## wurtzite cadmium(II) oxide
r²SCAN results
bulk modulus B0: 101 GPa
experiment: CdO (halite, Fm-3m): bulk modulus 148 GPa (static compression)

## fcc palladium
PBE results
bulk modulus B0: 168 GPa
experiment: bulk modulus 180.8 GPa (300 K)

## CdPbP2 [R3m]
PET-MAD-S 1.6 (machine-learned potential) results
bulk modulus B0: 54 GPa

## In2SeS [P-6m2]
PET-OMat-S+D3(BJ) (machine-learned potential) results
bulk modulus B0: 31 GPa

## ordered Sn0.2Si0.3Ge0.5 [R3m]
PET-OMAD-S (machine-learned potential) results
bulk modulus B0: 62 GPa

## BaSrTa2O6 [P4/mmm]
PBEsol results
bulk modulus B0: 197 GPa

## ordered Ge1.5Si1.5N4 [R3]
MACE-MPA-0 (machine-learned potential) results
bulk modulus B0: 215 GPa

## Zr2VIr3Si3 [Amm2]
PET-OMat-S (machine-learned potential) results
bulk modulus B0: 198 GPa

## CaMgZn4As4 [P2/m]
PET-MAD-S 1.6+D3(BJ) (machine-learned potential) results
bulk modulus B0: 66 GPa

## sodium [Im-3m]
PBE results
bulk modulus B0: 8 GPa
experiment: bulk modulus 6.4 GPa (298 K, isothermal)

## HfSiC2 [R3m]
SevenNet-l3i5+D3(BJ) (machine-learned potential) results
bulk modulus B0: 163 GPa

## BaSrTi2O6 [Fm-3m]
LDA results
bulk modulus B0: 198 GPa

## Ni6SbS2 [I4mm]
MACE-MPA-0 (machine-learned potential) results
bulk modulus B0: 127 GPa

## In2GaAlSe6 [Cm]
MACE-MPA-0 (machine-learned potential) results
bulk modulus B0: 46 GPa

## HfTaC2 [P4/mmm]
optB88-vdW results
bulk modulus B0: 283 GPa

## HfSiS [P4/nmm]
PET-OMat-S (machine-learned potential) results
bulk modulus B0: 132 GPa

## CaF2-type PtIn2
PET-MAD-S 1.6 (machine-learned potential) results
bulk modulus B0: 88 GPa

## SrSe2 [I4/mcm], lattice fixed to that of SrS2
PBEsol results
bulk modulus B0: 86 GPa

## CsBi2 [Fd-3m]
LDA results
bulk modulus B0: 34 GPa

## caesium germanium chloride [Pm-3m], lattice fixed to that of CsGeBr3
CHGNet 0.3.0 (machine-learned potential) results
bulk modulus B0: 21 GPa

## platinum(IV) sulfide [P-3m1]
optB88-vdW results
remark: doubtful: it relaxed to a cell whose proportions differ from the given one's by over 8%
bulk modulus B0: 50 GPa

## YSc2In2N5 [R-3m]
MACE-MPA-0+D3(BJ) (machine-learned potential) results
bulk modulus B0: 176 GPa

## 4H-elemental silver
EAM (force field) results
bulk modulus B0: 104 GPa
experiment: Ag (fcc, Fm-3m): bulk modulus 100 GPa (commercial purity)

## MnFeNi2 [I-4m2]
PET-OMat-S (machine-learned potential) results
bulk modulus B0: 53 GPa

## In6N2As3Sb [P3m1]
PET-MAD-S 1.6 (machine-learned potential) results
bulk modulus B0: 65 GPa

## NaAg3Cl4 [P-43m]
PBE results
bulk modulus B0: 26 GPa

## Ir3PdFe3 [R3]
PET-OMat-S (machine-learned potential) results
bulk modulus B0: 191 GPa

## In2PAs [F-43m]
GFN1-xTB (tight binding) results
bulk modulus B0: 60 GPa

## Ga4AlSbAs4 [I-4m2]
SevenNet-l3i5 (machine-learned potential) results
bulk modulus B0: 58 GPa

## cubic strontium zirconium oxide [Pm-3m]
MACE-MPA-0 (machine-learned potential) results
bulk modulus B0: 157 GPa
experiment: SrZrO3 (Pnma): bulk modulus 157 GPa (powder, quoted from McKnight et al. and Knight and Bull)

## ordered PTe0.5Se0.5 [R-3m]
optB88-vdW results
bulk modulus B0: 69 GPa

## ordered ZnS0.5Se0.5 [P3m1]
PET-OMat-S (machine-learned potential) results
bulk modulus B0: 62 GPa